First-principles data

- WMoS3Se (space group P3m1), -1.6% biaxial strain parallel to (0001): rev-vdW-DF2 volume 18.1 Å³/atom
- ordered Sn0.75Si0.25O2 (space group Pmmm), +2% biaxial strain parallel to (010): r²SCAN+rVV10 theoretical smallest direct gap 1.079 eV
- ordered Hf0.75Ti0.25Te2 (space group P2/m), +0.75% biaxial strain parallel to (001): PBE+D3(BJ) volume 27.9 Å³/atom
- Ni3Cu3Sn2 (space group Amm2), +0.75% biaxial strain parallel to (001): PBEsol volume 13.2 Å³/atom
- PtPdSi2 (space group Pmn21): LDA (VWN) density of states within about 0.2 eV of the Fermi level 0.233 states/eV per atom
- Sr3MnO5 (space group I4/mcm): PBE+U largest spin moment on one atom 2.870 μB
- β-Si3N4 (space group P63/m), +2% uniaxial strain along [0001], other dimensions held: PBEsol static dielectric constant 8.3; vs measured: unstrained Si3N4 (β, P63/m): static permittivity = 9.12 (at 10 GHz)
- indium vanadate (InVO4) (space group Cmmm): PBEsol density 5.653 g/cm³, mean distance to the nearest neighbour 1.905 Å, lattice constant a 6.601 Å, lattice constant b 6.831 Å, lattice constant c 2.993 Å, mean distance from the In site to its 6 nearest neighbours 2.136 Å; vs measured: InVO4 (phase not stated): density = 4.61 g/cm³ (crystalline phase)
- W3Al (space group Pm-3n): r2SCAN volume 15.4 Å³/atom
- ordered Mg0.25Zn0.75Se (space group Cm): SCAN theoretical smallest direct gap 2.058 eV
- W2Re2S4TeSe3 (space group Pm), at 1.5 GPa: PBE+D3(BJ) density of states within about 0.4 eV of the Fermi level 0.387 states/eV per atom
- ScInAl2O6 (space group R3): PBEsol hole mass (harmonic mean over directions) 2.017 m_e
- HfZrTi2O8 (space group Pmmm): MACE-MPA-0 (machine-learned potential) volume 11.9 Å³/atom
- BaAu2PAs (space group I4mm): LDA density of states within about 0.2 eV of the Fermi level 0.242 states/eV per atom
- Ti3CN2 (space group P-3m1), +1.5% biaxial strain parallel to (11-20): PBEsol (remark: doubtful: the k-mesh, or the interpolation on it, may be too coarse) density of states within about 0.2 eV of the Fermi level 0.396 states/eV per atom
- NaSrCoF6 (space group P1): PBE+U largest spin moment on one atom 3.280 μB
- Fe5Co4Ni (space group P4/mmm), +0.5% biaxial strain in the (001) plane: EAM (force field) energy relative to the unstrained cell 0.200 meV/atom, mean in-plane stress, positive in tension 0.568 GPa
- Zr2CN (space group C2/m): TPSS (remark: doubtful: it includes the strain energy of another functional's geometry) formation energy -1.50 eV/atom
- TiVO4 (space group I-4m2): optB88-vdW (remark: doubtful: it includes the strain energy of another functional's geometry) formation energy -3.03 eV/atom
- thallium fluoride (TlF) (space group F-43m): PBE volume 29.0 Å³/atom; vs measured: TlF (Pma2): volume = 21.63 Å³/atom (diffraction)
- RbPbI3 (space group Pm-3m), at 2 GPa: LDA volume 42.3 Å³/atom
- WMo (space group Cmme), +3% biaxial strain in the (100) plane: r2SCAN (remark: doubtful) energy relative to the unstrained cell 46.17 meV/atom
- WSn2 (space group P6222): LAK (remark: doubtful: it includes the strain energy of another functional's geometry) formation energy 0.74 eV/atom
- Pb3SO6 (space group P21/m): LDA volume 15.4 Å³/atom; vs measured: volume = 16.23 Å³/atom (diffraction)
- MgZnSn2O6 (space group R3), +1.5% biaxial strain in the (0001) plane, other dimensions held: PBEsol mean electron effective mass 0.22 m_e
- NiFe7B4 (space group Cmm2): PBEsol density 7.918 g/cm³, mean distance to the nearest neighbour 2.113 Å, lattice constant a 4.155 Å, lattice constant b 7.026 Å, lattice constant c 7.082 Å, mean distance from the Ni site to its 15 nearest neighbours 2.456 Å
- NaLiCrO4 (space group Cmcm), applied [001]–[100] shear of +4.5%: PBEsol theoretical smallest direct gap 2.669 eV
- SrMgPt6O8 (space group Pm-3): LDA (remark: doubtful) density of states within about 0.4 eV of the Fermi level 0.227 states/eV per atom
- SnCd6SeTe6 (space group Cm), on the lattice of SnGe6SeTe6: PBE mean distance to the nearest neighbour 2.927 Å
- germanium phosphide (GeP), two-dimensional crystal, biaxially strained in plane by -2.4%: PBEsol mean distance to the nearest neighbour 2.329 Å, height between the outermost atoms 5.062 Å, shortest distance from P to its first shell of neighbours 2.326 Å, longest distance from P to its first shell of neighbours 2.353 Å
- Na6SbBi (space group P-6m2), +2% [0001] uniaxial strain, lateral dimensions fixed: PBEsol mean distance to the nearest neighbour 3.150 Å, shortest distance from Bi to its first shell of neighbours 3.093 Å, longest distance from Bi to its first shell of neighbours 3.507 Å
- Y3Sc3FeSb2 (space group Amm2), +2% axial strain in the [010] direction: PET-OMat-S (machine-learned potential) energy relative to the unstrained cell 1.725 meV/atom, uniaxial stress, positive in tension 1.169 GPa